{"compound": "AgCuMn2As2", "space_group": "#6", "system": "uniaxially strained by +0.75% along [100]", "method": "GGA-PBE", "calculated bandgap [eV]": 0.00}
{"compound": "Cu2MnSn", "space_group": "Ama2", "system": "+1.5% uniaxial strain along [100]", "method": "GGA-PBEsol", "remark": "not the ground state", "calculated bandgap [eV]": 0.00}
{"compound": "ZrTiIr4", "space_group": "#216", "system": "under 20 GPa pressure", "method": "BLYP", "calculated bandgap [eV]": 0.00}
{"compound": "Cd2ZnS3", "space_group": "#156", "method": "vdW-DF-cx", "calculated bandgap [eV]": 1.13}
{"compound": "HfGeSi2O8", "space_group": "#119", "system": "ε_biax = +0.8% in the (001) plane", "method": "PBE0@PBE", "calculated bandgap [eV]": 3.55}
{"compound": "gallium selenide", "space_group": "#12", "method": "r2SCAN+D3(BJ)", "calculated bandgap [eV]": 1.06, "experimental value": "GaSe (phase not stated): band gap = 2.01 eV"}
{"compound": "Ge2Y2Te5", "space_group": "#164", "method": "rVV10", "calculated bandgap [eV]": 0.91}
{"compound": "Sc3InN4", "space_group": "#166", "system": "uniaxially strained by -4.5% along [0001]", "method": "GGA-PBEsol", "calculated bandgap [eV]": 0.57}
{"compound": "AlBN2", "space_group": "#187", "system": "under 2 GPa pressure", "method": "HSE", "calculated bandgap [eV]": 3.39}
{"compound": "Ga5AlAs6", "space_group": "#8", "system": "ε_biax = +1% in the (001) plane", "method": "HSE06@PBE", "calculated bandgap [eV]": 1.17}
{"compound": "Sn5CdO6", "space_group": "P4mm", "system": "at 4 GPa", "method": "PBE+D3(BJ)", "calculated bandgap [eV]": 0.00}
{"compound": "CsReN2F2", "space_group": "#15", "system": "uniaxially strained by -1% along [100]", "method": "GGA-PBEsol", "calculated bandgap [eV]": 1.05}
{"compound": "Cu4InBi", "space_group": "#187", "system": "under 12 GPa pressure", "method": "TPSS", "calculated bandgap [eV]": 0.00}
{"compound": "Pb4Se3Te", "space_group": "#99", "method": "HSE", "calculated bandgap [eV]": 0.68}
{"compound": "LaAlS3", "space_group": "I-4m2", "method": "HSE", "calculated bandgap [eV]": 0.95}
{"compound": "Hf2TiSe6", "system": "2D sheet, uniaxially strained in-plane by -1%, normal to a shortest lattice vector", "method": "GGA-PBE", "calculated bandgap [eV]": 0.00}
{"compound": "PtNi3Ge4", "space_group": "#6", "system": "ε_biax = +4.5% in the (001) plane", "method": "r²SCAN", "calculated bandgap [eV]": 0.00}
{"compound": "ZrSnS3Se", "space_group": "#156", "system": "ε_biax = -3.6% in the (0001) plane", "method": "HSE", "remark": "doubtful: the step to a band edge, which was taken from another method's bands, may not hold here", "calculated bandgap [eV]": 0.58}
{"compound": "ZrSi7C8", "space_group": "#156", "method": "HSE06@PBE", "calculated bandgap [eV]": 1.75}
{"compound": "Ba2ZrPbO6", "space_group": "Fm-3m", "method": "GGA-PBEsol", "calculated bandgap [eV]": 1.91}
{"compound": "MgZnO2", "space_group": "#115", "system": "ε_biax = -1.6% in the (110) plane", "method": "HSE06@PBE", "calculated bandgap [eV]": 3.59, "experimental value": "MgZnO2 (alloy, P63mc): band gap = 4.5 eV (film)"}
{"compound": "Hf2CGe", "space_group": "#44", "method": "GGA-PBEsol", "calculated bandgap [eV]": 0.00}
{"compound": "gold(III) oxide", "space_group": "#43", "method": "HSE06@PBE", "calculated bandgap [eV]": 2.50}
{"compound": "Zr3Si3N8", "space_group": "P-6", "system": "on the lattice of Ti3Si3N8", "method": "RPBE", "calculated bandgap [eV]": 1.45}